| Formula | Space group | Case | observed | Method | Volume [Å³ per atom] |
|---|---|---|---|---|---|
| monoclinic InSbSe₂ | C2/m | - | - | HSE06 hybrid DFT | 30.4 |
| Bi2O3 | P-421c | - | volume 16.88 Å³/atom (diffraction) | DFT (PBEsol) | 16.8 |
| orthorhombic LaHfNO₂ | Pmma | under 7.5 GPa | - | DFT (PBEsol) | 13.3 |
| rhombohedral In₃GaNAs₃ | R3m | under 2 GPa | - | GFN1-xTB (tight binding) | 23.0 |
| trigonal ScCsSe₂O₈ | P3̄m1 | - | - | DFT (PBEsol) | 18.8 |
| MgAg2SnTe4 | C2 | - | - | DFT (PBEsol) | 32.6 |
| Sr3MoO6 | C2/m | - | - | DFT-LDA | 14.1 |
| monoclinic In₄AlN₃As₂ | Cm | +2% [010] uniaxial strain | - | r2SCAN meta-GGA | 18.6 |
| tetragonal MgZr₂Pt₉ | P4/mmm | (110)-plane biaxial strain: -1% | - | DFT (PBEsol) | 15.4 |
| tetragonal Nb₂Ni₃ | I4/mmm | - | - | PET-OMat-S (machine-learned potential) | 13.9 |
| tetragonal NbRh | P4/mmm | - | volume 15.38 Å³/atom (diffraction) | DFT-LDA | 15.0 |
| tetragonal BaPbTa₂S₆ | P4/mmm | - | - | MACE-MPA-0 (machine-learned potential) | 23.0 |